rock salt ScN in #225
functional: WC
electronic DOS in a window of about ±0.2 eV centered on the Fermi energy: 0.025 states/eV per atom

SnSiO4 in #3
functional: PBE
calculated band gap: 2.84 eV

CaCd2As2 in #164, lattice fixed to that of CaCd2Sb2
functional: PET-OMAD-S (machine-learned potential)
softest optical mode frequency at q = 0 (negative if unstable): 51.55 1/cm

PbGe5Si10 in P1
functional: PET-MAD-S 1.6 (machine-learned potential)
K0: 76 GPa

Y2ScInN4 in R3m
functional: LDA
remark: doubtful: it includes the strain energy of another functional's geometry
enthalpy of formation: -1.63 eV atom⁻¹

GaScAl2O6 in Pmma, Pmma order with 67% unlike pairs
functional: LDA
remark: doubtful: it includes the strain energy of another functional's geometry
energy per atom referenced to the Imm2 atomic arrangement: 12.64 meV per atom

La2TiRuO6 in #123, under an applied pressure of 8 GPa
functional: PBEsol
average volume per atom: 11.6 A^3/atom

NbAs2 in I4/mmm
functional: r²SCAN+rVV10
average volume per atom: 16.6 A^3/atom
observed: NbAs2 (C2/m): volume = 18.01 Å³/atom (295 K, diffraction)

GeSe2 in Fdd2, +2.25% biaxial strain in the (001) plane
functional: HSE06
calculated band gap: 2.49 eV
observed: unstrained GeSe2 (amorphous): optical gap = 2.2 eV (optical absorption)

NaHgBr2 in #166
functional: PET-OMat-S (machine-learned potential)
elastic stiffness constant C44: 7.77 GPa
isotropic Poisson ratio (VRH): 0.336
longitudinal sound speed in the polycrystalline material: 2.371 km s⁻¹
polycrystalline shear wave velocity: 1.179 km s⁻¹
Debye temperature from elastic constants: 126.7 K

zinc blende BP in #216
functional: HSE06
calculated band gap: 2.11 eV
observed: band gap = 2.0 eV (adamantine, 300 K)

YInOSe in #160
functional: PBEsol
enthalpy of formation: -1.88 eV atom⁻¹